Computed values

Task: estimate the PW91 result for the (111) face of lanthanum hexaboride (LaB6) in Pm-3m (7.2 Å film).
Answer: WF 4.37 eV
Experimentally, it has a work function of 2.8 eV (single crystal, (111) face, 300 K, field-emission retarding potential).

Q: What does GGA-PBEsol give for an ordered Hg0.5Mg0.5Te(11-20) slab in R3m (4.6 Å film)?
A: The electron affinity (EA) is 3.50 eV.

Task: estimate the GGA-PBE result for a SnGeSTe(11-20) slab in R3m (8.2 Å film).
Answer: ionisation energy 4.63 eV

Q: What does vdW-DF2 give for a sheet of InGaSSe in Cm (1 layer) (remark: doubtful)?
A: The ionisation energy is 6.24 eV.

Task: estimate the RPBE result for the (110) face of aluminum nitride (AlN) in F-43m (9.3 Å film).
Answer: calculated direct band gap 2.963 eV
In experiments on AlN (F-43m), the smallest direct gap is 5.93 eV (film, spectroscopic ellipsometry).

Q: What does TPSS give for tin at the germanium position in ThGeTe in I4/mmm (25% Sn) (remark: doubtful)?
A: The density of electronic states g(E) within roughly 0.4 eV on either side of the Fermi level is 0.252 states/eV per atom.

Task: estimate the BLYP result for a delta′-niobium nitride(10-10) slab (7.7 Å film) (remark: doubtful: it includes the strain energy of another functional's geometry).
Answer: surface energy 1.74 J/m^2

Task: estimate the GGA-PBE result for a neutral lanthanum-site vacancy in LaAuAl3 in I4mm (25-atom cell).
Answer: mean outward relaxation of the nearest neighbours around the defect -0.008 angstrom and maximum host-atom displacement 0.102 angstrom

Task: estimate the GGA-PBE result for iodine at the tellurium position (6-fold site) in a sheet of InAlSTe2 (25% I) (remark: doubtful).
Answer: WF 5.07 eV

Q: What does PET-OMat-S (machine-learned potential) give for the (110) face of sodium carbide (NaC) in I4_1/acd (12.0 Å film)?
A: The surface energy is 0.44 J/m^2.

Task: estimate the GGA-PBE result for a CoPdGe2(100) slab in P2_1 (4.8 Å film) (remark: doubtful: it includes the strain energy of another functional's geometry).
Answer: surface energy 0.72 J/m^2

Task: estimate the MEAM (force field) result for a CoNi2(100) slab in C2/m (12.0 Å film).
Answer: surface energy 1.70 J/m^2

Task: estimate the r²SCAN result for ordered Ni3Ge0.5Si0.5 in P4/mmm (remark: doubtful).
Answer: density of electronic states g(E) within roughly 0.4 eV on either side of the Fermi level 0.515 states/eV per atom

Task: estimate the rVV10 result for an ordered Ta0.5Nb0.5Ru(110) slab in P4/mmm (6.4 Å film).
Answer: WF 4.81 eV

Task: estimate the GGA-PBEsol result for Ga4Al3InP8 in Pm.
Answer: excess enthalpy over a mechanical mixture of Pm GaAlP2 and Pm GaInP2 2.733 meV per atom

Q: What does HSE03 give for a neutral barium-site vacancy in barium disulfide (BaS2) in C2/c (24-atom cell)?
A: The calculated largest gap near EF is 1.928 eV, the calculated energy separation between the highest filled and lowest empty states is 0.000 eV, the total spin magnetic moment of the cell is 2 Bohr magnetons and the maximum spin magnetic moment on a single atom is 0.122 Bohr magnetons.
In experiments on BaS2 (C2/c), the optical gap is 2.7 eV (give or take 0.1, taken as an indirect gap, at room temperature, from a Tauc plot of transmittance, on a polycrystalline film).

Q: What does LDA give for tin at the aluminum position (site 2 of 2) in ordered Al0.4Ga0.6As in Cm (1 in 6) (remark: doubtful)?
A: The substitution energy E_sub is 1.64 eV.

Q: What does SevenNet-0 (machine-learned potential) give for a sheet of Zr2Sn2S5Se3?
A: The heat of formation is -0.92 eV/atom.

Q: What does LDA give for a 2D slab of HfZr2SnSe8 in C2/m (2 layers)?
A: The density of electronic states g(E) within roughly 0.2 eV on either side of the Fermi level is 0.115 states/eV per atom.

Q: What does GGA-PBE give for VNbO4 in Imm2?
A: The magnetic moment is 0.33 μ_B/atom.

Q: What does r²SCAN give for a 2D slab of rhombohedral boron nitride (1 layer)?
A: The electron affinity (EA) is 0.80 eV.
In experiments on BN (cubic, F-43m), the electron affinity is -0.3 eV.

Task: estimate the GGA-PBE result for a neutral Cd-on-Te antisite in wurtzite CdTe in P63mc (36-atom cell).
Answer: mean outward relaxation of the nearest neighbours around the defect 0.145 angstrom and maximum host-atom displacement 0.534 angstrom

Q: What does rVV10 give for a neutral S vacancy (site 2 of 2) in Pt5S2Se8 in P1 (30-atom cell, from the pure elements)?
A: The E_f is 1.77 eV.

Task: estimate the GGA-PBEsol result for tantalum at the titanium position in rutile (titanium dioxide) (under -1% of biaxial strain in the (001) plane, 6.25% Ta).
Answer: cell parameter a 4.548 angstrom, c-axis length 2.972 angstrom, mean dopant-site bond length (CN = 6) 1.969 angstrom and atomic volume change ΔΩ/Ω0 0.474 %